Task: estimate the Boltzmann equation in PET-MAD, on a structure that the potential relaxed and DFT didn't result for orthorhombic KBeB3N4 (space group Pmm2, No. 25) (temperature: 300).
Answer: Tr(κ_L)/3 at room temperature (BTE, ML interatomic potential) 25.94 W/mK, lattice contribution to the thermal conductivity at room temperature, maximum over all directions (Boltzmann transport, machine-learnt potential) 38.91 W/mK, LTC in the most thermally resistive direction at room temperature from the phonon Boltzmann equation with MLIP force constants 2.04 W/mK, MLIP-based Boltzmann-transport lattice thermal conductivity anisotropy (highest/lowest direction) at room temperature 19.06, MLIP-BTE average κ_lat at room temperature with no isotope scattering 29.31 W/mK and mode-averaged relative phonon linewidth ⟨Γ/ω⟩ (MLFF + BTE, 300 K) 3.3 %

Task: estimate the Boltzmann equation in PET-MAD, on a structure that the potential relaxed and DFT didn't result for orthorhombic Cs2LiAuO2 (space group Fmmm, No. 69) (temperature: 300).
Answer: Tr(κ_L)/3 at room temperature (BTE, ML interatomic potential) 0.97 W/mK, lattice contribution to the thermal conductivity at room temperature, maximum over all directions (Boltzmann transport, machine-learnt potential) 1.31 W/mK, LTC in the most thermally resistive direction at room temperature from the phonon Boltzmann equation with MLIP force constants 0.50 W/mK, MLIP-based Boltzmann-transport lattice thermal conductivity anisotropy (highest/lowest direction) at room temperature 2.64, MLIP-BTE average κ_lat at room temperature with no isotope scattering 0.97 W/mK and mode-averaged relative phonon linewidth ⟨Γ/ω⟩ (MLFF + BTE, 300 K) 4.7 %

As measured, Ta2O5 (phase not stated) has a thermal conductivity of 0.2 W/(m K) (thin film coating, photothermal displacement).
Q: What does Boltzmann equation in PET-MAD, on a structure that the potential relaxed and DFT didn't give for monoclinic Ta2O5 (space group C2/m, No. 12) (temperature: 300)?
A: The Tr(κ_L)/3 at room temperature (BTE, ML interatomic potential) is 8.54 W/mK, the lattice contribution to the thermal conductivity at room temperature, maximum over all directions (Boltzmann transport, machine-learnt potential) is 14.31 W/mK, the LTC in the most thermally resistive direction at room temperature from the phonon Boltzmann equation with MLIP force constants is 4.17 W/mK, the MLIP-based Boltzmann-transport lattice thermal conductivity anisotropy (highest/lowest direction) at room temperature is 3.43, the MLIP-BTE average κ_lat at room temperature with no isotope scattering is 8.54 W/mK and the mode-averaged relative phonon linewidth ⟨Γ/ω⟩ (MLFF + BTE, 300 K) is 4.0 %.

Task: estimate the Boltzmann equation in PET-MAD (on a structure that the potential relaxed and DFT didn't) result for rhombohedral MgAuScS3 (space group R3m, No. 160) (temperature: 300).
Answer: Tr(κ_L)/3 at room temperature (BTE, ML interatomic potential) 3.10 W/mK, lattice contribution to the thermal conductivity at room temperature, maximum over all directions (Boltzmann transport, machine-learnt potential) 3.20 W/mK, LTC in the most thermally resistive direction at room temperature from the phonon Boltzmann equation with MLIP force constants 3.00 W/mK, MLIP-based Boltzmann-transport lattice thermal conductivity anisotropy (highest/lowest direction) at room temperature 1.05, MLIP-BTE average κ_lat at room temperature with no isotope scattering 3.10 W/mK and mode-averaged relative phonon linewidth ⟨Γ/ω⟩ (MLFF + BTE, 300 K) 2.9 %

Q: What does Boltzmann equation in PET-MAD, on a structure that the potential relaxed and DFT didn't give for tetragonal LaVO4 (temperature: 300)?
A: The Tr(κ_L)/3 at room temperature (BTE, ML interatomic potential) is 6.50 W/mK, the lattice contribution to the thermal conductivity at room temperature, maximum over all directions (Boltzmann transport, machine-learnt potential) is 8.77 W/mK, the LTC in the most thermally resistive direction at room temperature from the phonon Boltzmann equation with MLIP force constants is 5.36 W/mK, the MLIP-based Boltzmann-transport lattice thermal conductivity anisotropy (highest/lowest direction) at room temperature is 1.63, the MLIP-BTE average κ_lat at room temperature with no isotope scattering is 6.50 W/mK and the mode-averaged relative phonon linewidth ⟨Γ/ω⟩ (MLFF + BTE, 300 K) is 2.1 %.

Task: estimate the Boltzmann equation in PET-MAD (on a structure that the potential relaxed and DFT didn't) result for PbZr(AsO4)2 (space group I-4) (temperature: 300).
Answer: Tr(κ_L)/3 at room temperature (BTE, ML interatomic potential) 2.30 W/mK, lattice contribution to the thermal conductivity at room temperature, maximum over all directions (Boltzmann transport, machine-learnt potential) 2.80 W/mK, LTC in the most thermally resistive direction at room temperature from the phonon Boltzmann equation with MLIP force constants 1.40 W/mK, MLIP-based Boltzmann-transport lattice thermal conductivity anisotropy (highest/lowest direction) at room temperature 2.04, MLIP-BTE average κ_lat at room temperature with no isotope scattering 2.30 W/mK and mode-averaged relative phonon linewidth ⟨Γ/ω⟩ (MLFF + BTE, 300 K) 2.6 %

Q: What does Boltzmann equation in PET-MAD, on a structure that the potential relaxed and DFT didn't give for rhombohedral NaScS2 (space group R-3m, No. 166) (temperature: 300)?
A: The Tr(κ_L)/3 at room temperature (BTE, ML interatomic potential) is 6.91 W/mK, the lattice contribution to the thermal conductivity at room temperature, maximum over all directions (Boltzmann transport, machine-learnt potential) is 8.62 W/mK, the LTC in the most thermally resistive direction at room temperature from the phonon Boltzmann equation with MLIP force constants is 3.49 W/mK, the MLIP-based Boltzmann-transport lattice thermal conductivity anisotropy (highest/lowest direction) at room temperature is 2.47, the MLIP-BTE average κ_lat at room temperature with no isotope scattering is 6.95 W/mK and the mode-averaged relative phonon linewidth ⟨Γ/ω⟩ (MLFF + BTE, 300 K) is 1.3 %.

Q: What does Boltzmann equation in PET-MAD (on a structure that the potential relaxed and DFT didn't) give for trigonal MgZn2N2 (space group P-3m1, No. 164) (temperature: 300, grain: 50)?
A: The Tr(κ_L)/3 at room temperature (BTE, ML interatomic potential) is 6.40 W/mK, the lattice contribution to the thermal conductivity at room temperature, maximum over all directions (Boltzmann transport, machine-learnt potential) is 6.60 W/mK, the LTC in the most thermally resistive direction at room temperature from the phonon Boltzmann equation with MLIP force constants is 6.20 W/mK, the MLIP-based Boltzmann-transport lattice thermal conductivity anisotropy (highest/lowest direction) at room temperature is 1.06, the MLIP-BTE average κ_lat at room temperature with no isotope scattering is 6.50 W/mK and the mode-averaged relative phonon linewidth ⟨Γ/ω⟩ (MLFF + BTE, 300 K) is 3.9 %.

Q: What does Boltzmann equation in PET-OMAD, on a structure that the potential relaxed and DFT didn't give for tetragonal PdAu2O4 (space group P4/m, No. 83) (temperature: 300)?
A: The Tr(κ_L)/3 at room temperature (BTE, ML interatomic potential) is 65.24 W/mK, the lattice contribution to the thermal conductivity at room temperature, maximum over all directions (Boltzmann transport, machine-learnt potential) is 141.44 W/mK, the LTC in the most thermally resistive direction at room temperature from the phonon Boltzmann equation with MLIP force constants is 27.13 W/mK, the MLIP-based Boltzmann-transport lattice thermal conductivity anisotropy (highest/lowest direction) at room temperature is 5.21, the MLIP-BTE average κ_lat at room temperature with no isotope scattering is 66.89 W/mK and the mode-averaged relative phonon linewidth ⟨Γ/ω⟩ (MLFF + BTE, 300 K) is 0.4 %.

Task: estimate the Boltzmann equation in PET-MAD, on a structure that the potential relaxed and DFT didn't result for tetragonal Ba4P2Te (space group I-42d, No. 122) (temperature: 300).
Answer: Tr(κ_L)/3 at room temperature (BTE, ML interatomic potential) 1.10 W/mK, lattice contribution to the thermal conductivity at room temperature, maximum over all directions (Boltzmann transport, machine-learnt potential) 1.11 W/mK, LTC in the most thermally resistive direction at room temperature from the phonon Boltzmann equation with MLIP force constants 1.10 W/mK, MLIP-based Boltzmann-transport lattice thermal conductivity anisotropy (highest/lowest direction) at room temperature 1.01, MLIP-BTE average κ_lat at room temperature with no isotope scattering 1.11 W/mK and mode-averaged relative phonon linewidth ⟨Γ/ω⟩ (MLFF + BTE, 300 K) 2.7 %

Q: What does Boltzmann equation in PET-MAD, on a structure that the potential relaxed and DFT didn't give for tetragonal LiTlSe2 (space group I-42d, No. 122) (temperature: 300)?
A: The Tr(κ_L)/3 at room temperature (BTE, ML interatomic potential) is 2.28 W/mK, the lattice contribution to the thermal conductivity at room temperature, maximum over all directions (Boltzmann transport, machine-learnt potential) is 2.42 W/mK, the LTC in the most thermally resistive direction at room temperature from the phonon Boltzmann equation with MLIP force constants is 2.20 W/mK, the MLIP-based Boltzmann-transport lattice thermal conductivity anisotropy (highest/lowest direction) at room temperature is 1.10, the MLIP-BTE average κ_lat at room temperature with no isotope scattering is 2.30 W/mK and the mode-averaged relative phonon linewidth ⟨Γ/ω⟩ (MLFF + BTE, 300 K) is 1.9 %.

Task: estimate the Boltzmann equation in PET-OMat, on a structure that the potential relaxed and DFT didn't result for RuSbAs (space group P21/c) (temperature: 300).
Answer: Tr(κ_L)/3 at room temperature (BTE, ML interatomic potential) 13.64 W/mK, lattice contribution to the thermal conductivity at room temperature, maximum over all directions (Boltzmann transport, machine-learnt potential) 15.66 W/mK, LTC in the most thermally resistive direction at room temperature from the phonon Boltzmann equation with MLIP force constants 9.86 W/mK, MLIP-based Boltzmann-transport lattice thermal conductivity anisotropy (highest/lowest direction) at room temperature 1.59, MLIP-BTE average κ_lat at room temperature with no isotope scattering 14.02 W/mK and mode-averaged relative phonon linewidth ⟨Γ/ω⟩ (MLFF + BTE, 300 K) 0.4 %

Task: estimate the Boltzmann equation in PET-MAD, on a structure that the potential relaxed and DFT didn't result for KNiIO6 (space group P312) (temperature: 300).
Answer: Tr(κ_L)/3 at room temperature (BTE, ML interatomic potential) 7.89 W/mK, lattice contribution to the thermal conductivity at room temperature, maximum over all directions (Boltzmann transport, machine-learnt potential) 11.08 W/mK, LTC in the most thermally resistive direction at room temperature from the phonon Boltzmann equation with MLIP force constants 1.49 W/mK, MLIP-based Boltzmann-transport lattice thermal conductivity anisotropy (highest/lowest direction) at room temperature 7.43, MLIP-BTE average κ_lat at room temperature with no isotope scattering 7.97 W/mK and mode-averaged relative phonon linewidth ⟨Γ/ω⟩ (MLFF + BTE, 300 K) 1.1 %

Task: estimate the Boltzmann equation in PET-MAD (on a structure that the potential relaxed and DFT didn't) result for tetragonal BeScF5 (space group I-4, No. 82) (temperature: 300).
Answer: Tr(κ_L)/3 at room temperature (BTE, ML interatomic potential) 5.30 W/mK, lattice contribution to the thermal conductivity at room temperature, maximum over all directions (Boltzmann transport, machine-learnt potential) 5.50 W/mK, LTC in the most thermally resistive direction at room temperature from the phonon Boltzmann equation with MLIP force constants 5.00 W/mK, MLIP-based Boltzmann-transport lattice thermal conductivity anisotropy (highest/lowest direction) at room temperature 1.10, MLIP-BTE average κ_lat at room temperature with no isotope scattering 5.30 W/mK and mode-averaged relative phonon linewidth ⟨Γ/ω⟩ (MLFF + BTE, 300 K) 2.4 %

Task: estimate the Boltzmann equation in PET-MAD, on a structure that the potential relaxed and DFT didn't result for monoclinic Cs3GaS3 (space group C2/m, No. 12) (temperature: 300).
Answer: Tr(κ_L)/3 at room temperature (BTE, ML interatomic potential) 0.59 W/mK, lattice contribution to the thermal conductivity at room temperature, maximum over all directions (Boltzmann transport, machine-learnt potential) 0.70 W/mK, LTC in the most thermally resistive direction at room temperature from the phonon Boltzmann equation with MLIP force constants 0.48 W/mK, MLIP-based Boltzmann-transport lattice thermal conductivity anisotropy (highest/lowest direction) at room temperature 1.47, MLIP-BTE average κ_lat at room temperature with no isotope scattering 0.59 W/mK and mode-averaged relative phonon linewidth ⟨Γ/ω⟩ (MLFF + BTE, 300 K) 5.4 %

In the lab, CaMg(CO3)2 (R-3) shows a thermal conductivity of 5.1 W/(m K) (polycrystal, 308 K, measured on a machined disk).
Q: What does Boltzmann equation in PET-MAD, on a structure that the potential relaxed and DFT didn't give for dolomite CaMg(CO3)2 (temperature: 300)?
A: The Tr(κ_L)/3 at room temperature (BTE, ML interatomic potential) is 6.75 W/mK, the lattice contribution to the thermal conductivity at room temperature, maximum over all directions (Boltzmann transport, machine-learnt potential) is 7.06 W/mK, the LTC in the most thermally resistive direction at room temperature from the phonon Boltzmann equation with MLIP force constants is 6.12 W/mK, the MLIP-based Boltzmann-transport lattice thermal conductivity anisotropy (highest/lowest direction) at room temperature is 1.15, the MLIP-BTE average κ_lat at room temperature with no isotope scattering is 6.80 W/mK and the mode-averaged relative phonon linewidth ⟨Γ/ω⟩ (MLFF + BTE, 300 K) is 2.0 %.

Task: estimate the Boltzmann equation in PET-MAD, on a structure that the potential relaxed and DFT didn't result for cubic Cu4TiS4 (space group P-43m, No. 215) (temperature: 300).
Answer: Tr(κ_L)/3 at room temperature (BTE, ML interatomic potential) 3.59 W/mK, lattice contribution to the thermal conductivity at room temperature, maximum over all directions (Boltzmann transport, machine-learnt potential) 3.59 W/mK, LTC in the most thermally resistive direction at room temperature from the phonon Boltzmann equation with MLIP force constants 3.59 W/mK, MLIP-based Boltzmann-transport lattice thermal conductivity anisotropy (highest/lowest direction) at room temperature 1.00, MLIP-BTE average κ_lat at room temperature with no isotope scattering 3.61 W/mK and mode-averaged relative phonon linewidth ⟨Γ/ω⟩ (MLFF + BTE, 300 K) 6.4 %

Q: What does Boltzmann equation in PET-OMAD (on a structure that the potential relaxed and DFT didn't) give for monoclinic K4P2S6 (space group C2/m, No. 12) (temperature: 300)?
A: The Tr(κ_L)/3 at room temperature (BTE, ML interatomic potential) is 0.70 W/mK, the lattice contribution to the thermal conductivity at room temperature, maximum over all directions (Boltzmann transport, machine-learnt potential) is 0.80 W/mK, the LTC in the most thermally resistive direction at room temperature from the phonon Boltzmann equation with MLIP force constants is 0.60 W/mK, the MLIP-based Boltzmann-transport lattice thermal conductivity anisotropy (highest/lowest direction) at room temperature is 1.44, the MLIP-BTE average κ_lat at room temperature with no isotope scattering is 0.70 W/mK and the mode-averaged relative phonon linewidth ⟨Γ/ω⟩ (MLFF + BTE, 300 K) is 5.2 %.

Q: What does Boltzmann equation in PET-MAD, on a structure that the potential relaxed and DFT didn't give for orthorhombic ZnBrCl (space group Pna21, No. 33) (temperature: 300)?
A: The Tr(κ_L)/3 at room temperature (BTE, ML interatomic potential) is 0.82 W/mK, the lattice contribution to the thermal conductivity at room temperature, maximum over all directions (Boltzmann transport, machine-learnt potential) is 0.93 W/mK, the LTC in the most thermally resistive direction at room temperature from the phonon Boltzmann equation with MLIP force constants is 0.64 W/mK, the MLIP-based Boltzmann-transport lattice thermal conductivity anisotropy (highest/lowest direction) at room temperature is 1.45, the MLIP-BTE average κ_lat at room temperature with no isotope scattering is 0.82 W/mK and the mode-averaged relative phonon linewidth ⟨Γ/ω⟩ (MLFF + BTE, 300 K) is 3.9 %.

Task: estimate the Boltzmann equation in PET-OMat, on a structure that the potential relaxed and DFT didn't result for monoclinic Sm2AsPO8 (space group Pc, No. 7) (temperature: 300).
Answer: Tr(κ_L)/3 at room temperature (BTE, ML interatomic potential) 1.72 W/mK, lattice contribution to the thermal conductivity at room temperature, maximum over all directions (Boltzmann transport, machine-learnt potential) 1.88 W/mK, LTC in the most thermally resistive direction at room temperature from the phonon Boltzmann equation with MLIP force constants 1.60 W/mK, MLIP-based Boltzmann-transport lattice thermal conductivity anisotropy (highest/lowest direction) at room temperature 1.17, MLIP-BTE average κ_lat at room temperature with no isotope scattering 1.73 W/mK and mode-averaged relative phonon linewidth ⟨Γ/ω⟩ (MLFF + BTE, 300 K) 2.7 %

Q: What does Boltzmann equation in PET-MAD, on a structure that the potential relaxed and DFT didn't give for Rb3GaS3 (space group C2/m) (temperature: 300)?
A: The Tr(κ_L)/3 at room temperature (BTE, ML interatomic potential) is 0.76 W/mK, the lattice contribution to the thermal conductivity at room temperature, maximum over all directions (Boltzmann transport, machine-learnt potential) is 0.95 W/mK, the LTC in the most thermally resistive direction at room temperature from the phonon Boltzmann equation with MLIP force constants is 0.60 W/mK, the MLIP-based Boltzmann-transport lattice thermal conductivity anisotropy (highest/lowest direction) at room temperature is 1.59, the MLIP-BTE average κ_lat at room temperature with no isotope scattering is 0.77 W/mK and the mode-averaged relative phonon linewidth ⟨Γ/ω⟩ (MLFF + BTE, 300 K) is 5.0 %.

Task: estimate the Boltzmann equation in PET-MAD (on a structure that the potential relaxed and DFT didn't) result for GaAlN2 (space group P-4m2) (temperature: 300).
Answer: Tr(κ_L)/3 at room temperature (BTE, ML interatomic potential) 102.5 W/mK, lattice contribution to the thermal conductivity at room temperature, maximum over all directions (Boltzmann transport, machine-learnt potential) 121.5 W/mK, LTC in the most thermally resistive direction at room temperature from the phonon Boltzmann equation with MLIP force constants 64.7 W/mK, MLIP-based Boltzmann-transport lattice thermal conductivity anisotropy (highest/lowest direction) at room temperature 1.88, MLIP-BTE average κ_lat at room temperature with no isotope scattering 112.1 W/mK and mode-averaged relative phonon linewidth ⟨Γ/ω⟩ (MLFF + BTE, 300 K) 0.2 %

Q: What does Boltzmann equation in PET-MAD, on a structure that the potential relaxed and DFT didn't give for orthorhombic Cs3NaTiO4 (space group P212121, No. 19) (temperature: 300)?
A: The Tr(κ_L)/3 at room temperature (BTE, ML interatomic potential) is 0.53 W/mK, the lattice contribution to the thermal conductivity at room temperature, maximum over all directions (Boltzmann transport, machine-learnt potential) is 0.74 W/mK, the LTC in the most thermally resistive direction at room temperature from the phonon Boltzmann equation with MLIP force constants is 0.36 W/mK, the MLIP-based Boltzmann-transport lattice thermal conductivity anisotropy (highest/lowest direction) at room temperature is 2.06, the MLIP-BTE average κ_lat at room temperature with no isotope scattering is 0.53 W/mK and the mode-averaged relative phonon linewidth ⟨Γ/ω⟩ (MLFF + BTE, 300 K) is 7.3 %.

Task: estimate the Boltzmann equation in PET-MAD, on a structure that the potential relaxed and DFT didn't result for tetragonal La2O2Se (space group I4/mmm, No. 139) (temperature: 300).
Answer: Tr(κ_L)/3 at room temperature (BTE, ML interatomic potential) 8.81 W/mK, lattice contribution to the thermal conductivity at room temperature, maximum over all directions (Boltzmann transport, machine-learnt potential) 11.46 W/mK, LTC in the most thermally resistive direction at room temperature from the phonon Boltzmann equation with MLIP force constants 3.52 W/mK, MLIP-based Boltzmann-transport lattice thermal conductivity anisotropy (highest/lowest direction) at room temperature 3.26, MLIP-BTE average κ_lat at room temperature with no isotope scattering 8.93 W/mK and mode-averaged relative phonon linewidth ⟨Γ/ω⟩ (MLFF + BTE, 300 K) 1.5 %

In experiments on ScBO3 (R-3c), the thermal conductivity is 23 W/(m K) (along c, 300 K, absolute steady-state longitudinal heat flow).
Q: What does Boltzmann equation in PET-MAD, on a structure that the potential relaxed and DFT didn't give for calcite-type ScBO3 (space group R-3c, No. 167) (temperature: 300)?
A: The Tr(κ_L)/3 at room temperature (BTE, ML interatomic potential) is 16.36 W/mK, the lattice contribution to the thermal conductivity at room temperature, maximum over all directions (Boltzmann transport, machine-learnt potential) is 16.98 W/mK, the LTC in the most thermally resistive direction at room temperature from the phonon Boltzmann equation with MLIP force constants is 16.05 W/mK, the MLIP-based Boltzmann-transport lattice thermal conductivity anisotropy (highest/lowest direction) at room temperature is 1.06, the MLIP-BTE average κ_lat at room temperature with no isotope scattering is 16.51 W/mK and the mode-averaged relative phonon linewidth ⟨Γ/ω⟩ (MLFF + BTE, 300 K) is 1.2 %.

Q: What does Boltzmann equation in PET-MAD (on a structure that the potential relaxed and DFT didn't) give for CrVO4-type InPO4 (temperature: 300)?
A: The Tr(κ_L)/3 at room temperature (BTE, ML interatomic potential) is 8.20 W/mK, the lattice contribution to the thermal conductivity at room temperature, maximum over all directions (Boltzmann transport, machine-learnt potential) is 11.10 W/mK, the LTC in the most thermally resistive direction at room temperature from the phonon Boltzmann equation with MLIP force constants is 6.40 W/mK, the MLIP-based Boltzmann-transport lattice thermal conductivity anisotropy (highest/lowest direction) at room temperature is 1.74, the MLIP-BTE average κ_lat at room temperature with no isotope scattering is 8.30 W/mK and the mode-averaged relative phonon linewidth ⟨Γ/ω⟩ (MLFF + BTE, 300 K) is 1.9 %.

Q: What does Boltzmann equation in PET-MAD, on a structure that the potential relaxed and DFT didn't give for tetragonal In7GeIrO8 (space group I4mm, No. 107) (temperature: 300)?
A: The Tr(κ_L)/3 at room temperature (BTE, ML interatomic potential) is 5.68 W/mK, the lattice contribution to the thermal conductivity at room temperature, maximum over all directions (Boltzmann transport, machine-learnt potential) is 6.29 W/mK, the LTC in the most thermally resistive direction at room temperature from the phonon Boltzmann equation with MLIP force constants is 5.37 W/mK, the MLIP-based Boltzmann-transport lattice thermal conductivity anisotropy (highest/lowest direction) at room temperature is 1.17, the MLIP-BTE average κ_lat at room temperature with no isotope scattering is 5.68 W/mK and the mode-averaged relative phonon linewidth ⟨Γ/ω⟩ (MLFF + BTE, 300 K) is 2.9 %.

Task: estimate the Boltzmann equation in PET-MAD, on a structure that the potential relaxed and DFT didn't result for αII-VO(PO4) (temperature: 300).
Answer: Tr(κ_L)/3 at room temperature (BTE, ML interatomic potential) 7.86 W/mK, lattice contribution to the thermal conductivity at room temperature, maximum over all directions (Boltzmann transport, machine-learnt potential) 10.57 W/mK, LTC in the most thermally resistive direction at room temperature from the phonon Boltzmann equation with MLIP force constants 2.44 W/mK, MLIP-based Boltzmann-transport lattice thermal conductivity anisotropy (highest/lowest direction) at room temperature 4.32, MLIP-BTE average κ_lat at room temperature with no isotope scattering 7.87 W/mK and mode-averaged relative phonon linewidth ⟨Γ/ω⟩ (MLFF + BTE, 300 K) 1.7 %

Task: estimate the Boltzmann equation in PET-MAD, on a structure that the potential relaxed and DFT didn't result for rhombohedral K4CdBi2 (space group R-3m, No. 166) (temperature: 300).
Answer: Tr(κ_L)/3 at room temperature (BTE, ML interatomic potential) 0.84 W/mK, lattice contribution to the thermal conductivity at room temperature, maximum over all directions (Boltzmann transport, machine-learnt potential) 0.91 W/mK, LTC in the most thermally resistive direction at room temperature from the phonon Boltzmann equation with MLIP force constants 0.71 W/mK, MLIP-based Boltzmann-transport lattice thermal conductivity anisotropy (highest/lowest direction) at room temperature 1.28, MLIP-BTE average κ_lat at room temperature with no isotope scattering 0.84 W/mK and mode-averaged relative phonon linewidth ⟨Γ/ω⟩ (MLFF + BTE, 300 K) 4.8 %

Task: estimate the Boltzmann equation in PET-OMat, on a structure that the potential relaxed and DFT didn't result for CaTm2UO7 (space group Cmcm) (temperature: 300).
Answer: Tr(κ_L)/3 at room temperature (BTE, ML interatomic potential) 1.93 W/mK, lattice contribution to the thermal conductivity at room temperature, maximum over all directions (Boltzmann transport, machine-learnt potential) 2.13 W/mK, LTC in the most thermally resistive direction at room temperature from the phonon Boltzmann equation with MLIP force constants 1.75 W/mK, MLIP-based Boltzmann-transport lattice thermal conductivity anisotropy (highest/lowest direction) at room temperature 1.22, MLIP-BTE average κ_lat at room temperature with no isotope scattering 1.93 W/mK and mode-averaged relative phonon linewidth ⟨Γ/ω⟩ (MLFF + BTE, 300 K) 6.1 %

Q: What does Boltzmann equation in PET-MAD, on a structure that the potential relaxed and DFT didn't give for orthorhombic Na2AgAuO2 (space group Fmmm, No. 69) (temperature: 300)?
A: The Tr(κ_L)/3 at room temperature (BTE, ML interatomic potential) is 4.17 W/mK, the lattice contribution to the thermal conductivity at room temperature, maximum over all directions (Boltzmann transport, machine-learnt potential) is 4.51 W/mK, the LTC in the most thermally resistive direction at room temperature from the phonon Boltzmann equation with MLIP force constants is 3.62 W/mK, the MLIP-based Boltzmann-transport lattice thermal conductivity anisotropy (highest/lowest direction) at room temperature is 1.25, the MLIP-BTE average κ_lat at room temperature with no isotope scattering is 4.18 W/mK and the mode-averaged relative phonon linewidth ⟨Γ/ω⟩ (MLFF + BTE, 300 K) is 2.1 %.

Q: What does Boltzmann equation in PET-MAD, on a structure that the potential relaxed and DFT didn't give for rhombohedral Ba4Ta2WO12 (space group R-3m, No. 166) (temperature: 300)?
A: The Tr(κ_L)/3 at room temperature (BTE, ML interatomic potential) is 3.07 W/mK, the lattice contribution to the thermal conductivity at room temperature, maximum over all directions (Boltzmann transport, machine-learnt potential) is 3.31 W/mK, the LTC in the most thermally resistive direction at room temperature from the phonon Boltzmann equation with MLIP force constants is 2.58 W/mK, the MLIP-based Boltzmann-transport lattice thermal conductivity anisotropy (highest/lowest direction) at room temperature is 1.28, the MLIP-BTE average κ_lat at room temperature with no isotope scattering is 3.07 W/mK and the mode-averaged relative phonon linewidth ⟨Γ/ω⟩ (MLFF + BTE, 300 K) is 2.2 %.